First-principles data

Within GGA-PBEsol, the (11-20) surface of AgGaNBr [R3m] (6.7 Å film) is found to have a VBM depth below vacuum of 5.77 eV.
Within HSE, a nanosheet of Sb3In2GaSe6Te3 is found to have a calculated band gap of 0.89 eV.
Within LDA, the (010) surface of Ga3AlP3As [Cm] (3.9 Å film) is found to have an E_vac − E_CBM of 3.97 eV.
B substituting for Ge in Si4GeC3 [P-43m] (1 in 4) was studied in r²SCAN (remark: doubtful), where its DOS within ~0.4 eV of EF equals 0.155 states/eV per atom.
A (001)-oriented slab of CaSi (about 10 Å thick, with Sr for the outermost Ca) was studied in GGA-PBEsol, where its E_vac − EF equals 2.86 eV.
fcc Cu was studied in RPBE, where its volume equals 12.4 A^3/atom. When it is measured, the volume is 11.79 Å³/atom (293 K, diffraction).
epsilon-FeSi [#198] was studied in r²SCAN, where its calculated lowest direct bandgap equals 0.334 eV. In the lab, it shows a smallest direct gap of 0.07 eV (cubic FeSi (B20), single crystal, 7 K, spectroscopic ellipsometry).
A neutral In-on-As antisite (next to 1 Ga and 3 In) in InGaPAs [P3m1] (32-atom cell) was studied in GGA-PBE, where its average outward displacement of the defect's nearest neighbors equals 0.127 Å and its largest atomic shift in the host crystal equals 0.198 Å.
Ta2NbGe6 [#21] was studied in GGA-PBEsol, where its electronic density of states at the Fermi level N(EF) equals 0.445 states/eV per atom.
Within PBE+D3(BJ), a neutral O monovacancy (next to 2 Hg and 4 Mg) in ordered Mg0.75Hg0.25O [#65] (32-atom cell, from the pure elements) (remark: doubtful: it includes the strain energy of another functional's geometry) is found to have a defect formation energy of 3.13 eV.
A nanosheet of Bi2InSbTe6 [#8] (2 layers) was studied in LDA (remark: doubtful), where its E_vac − E_CBM equals 4.78 eV.
Within HSE, a substitutional Ag impurity at the Cd site in MgCdSSe [#156] (1 in 9) is found to have a calculated largest gap near EF of 2.255 eV and a calculated HOMO-LUMO gap of 0.228 eV.
Ga4N3Cl3 [Cm] was studied in MACE-MPA-0+D3(BJ) (machine-learned potential), where its incompressibility equals 35 GPa.
Within GGA-PBEsol, the (010) Ta2WCN2 surface [#38] (13.8 Å film) (remark: doubtful: it includes the strain energy of another functional's geometry) is found to have a surface energy of 3.54 J/m2.
A neutral As monovacancy in In3P2As [#156] (24-atom cell) was studied in GGA-PBEsol, where its calculated largest gap near EF equals 0.216 eV.
Within optB88-vdW, a (100)-oriented slab of HfSi (about 14 Å thick) is found to have a calculated band gap of 0.00 eV.